Computed values

beta-MgCl2 (P-3m1), sheet, 3 layers; rev-vdW-DF2; calculated min. direct gap: 5.652 eV; vs measured: bulk MgCl2 (R-3m): band gap 9.2 eV
alpha-quartz SiO2; r2SCAN+D4; calculated min. direct gap: 6.769 eV; vs measured: SiO2 (P42/mnm): optical gap 8.75 eV (single crystal, 290 K, optical absorption threshold)
Hf3TiS8 (P2/m); DFT-LDA; calculated min. direct gap: 0.507 eV
SnSiO4(0 1 0) surface (Cmmm), 9.7 Å film; HSE06@PBE; calculated min. direct gap: 3.131 eV
alpha-GeSe, nanosheet, 1 layer; DFT-LDA; calculated min. direct gap: 1.051 eV; vs measured: GeSe (Pnma): smallest direct gap 1.52 eV (nanostructure, 4 layers, diffuse reflectance)
InAlZnO4 (R3m), (11-20) surface, 8.2 Å film; HSEsol; calculated min. direct gap: 3.128 eV
HfSiO4 (F-43m); HSE06@PBE; calculated min. direct gap: 6.356 eV
Si2N2O (Cmc21); GLLB-SC; calculated min. direct gap: 7.784 eV
anatase-type ZrO2(0 0 1) surface, 16.2 Å film; TPSS; calculated min. direct gap: 3.350 eV; vs measured: bulk ZrO2 (monoclinic, P21/c): smallest direct gap 5.3 eV (electron energy loss spectroscopy)
zinc-blende CdTe(1 1 0) surface, 18.4 Å film; HSE06@PBE; calculated min. direct gap: 1.839 eV; vs measured: bulk CdTe (sphalerite, F-43m): band gap 1.5 eV (at Γ)
SnGeSe2 (P21/m), nanosheet, 2 layers; DFT-LDA; calculated min. direct gap: 0.801 eV
SnPt3S8 (P-3m1); hybrid DFT (HSE06); calculated min. direct gap: 0.844 eV
LiCuO2 (C2/m); HSEsol; calculated min. direct gap: 2.675 eV
Al2InGa3Sb6(0 1 0) surface (Cm), 6.6 Å film; HSE03; calculated min. direct gap: 0.763 eV
WMoTe4 (Cm), sheet, 2 layers; hybrid DFT (HSE06); calculated min. direct gap: 1.416 eV
Mg2Pt3O8 (R-3m); HSEsol; calculated min. direct gap: 3.477 eV
Ga3AlAs4(0 1 0) surface (Cm), 8.2 Å film; AM05; calculated min. direct gap: 1.427 eV; vs measured: Ga0.75Al0.25As (alloy, F-43m): band gap 1.81 eV (film, 300 K, direct, reflectivity)
Li2BiNbO6(11-20) surface (R-3), 7.7 Å film; vdW-DF-cx; calculated min. direct gap: 1.022 eV
Al4PAs2Sb (R3m), (11-20) surface, 6.1 Å film; HSEsol (remark: doubtful: the step to a band edge, which was taken from another method's bands, may not hold here); calculated min. direct gap: 0.610 eV
MgF2 (Pa-3), (001) surface, 9.9 Å film; DFT (PBE); calculated min. direct gap: 5.727 eV; vs measured: bulk MgF2 (P42/mnm): band gap 12.2 eV
MgCdZn2S4(0 1 0) surface (Cm), 3.9 Å film; hybrid DFT (HSE06); calculated min. direct gap: 4.074 eV
KAuS(1 0 0) surface (Cmcm), 9.4 Å film; r2SCAN+D4; calculated min. direct gap: 2.431 eV
Cs2PtBr6, (110)-oriented slab, about 8 Å thick, with F for the outermost Br; DFT (PBEsol); calculated min. direct gap: 1.665 eV
InS (P63/mmc), nanosheet, 3 layers; HSE06@PBE; calculated min. direct gap: 1.870 eV; vs measured: bulk InS (Pnnm): smallest direct gap 2.44 eV (single crystal, 300 K, optical measurements)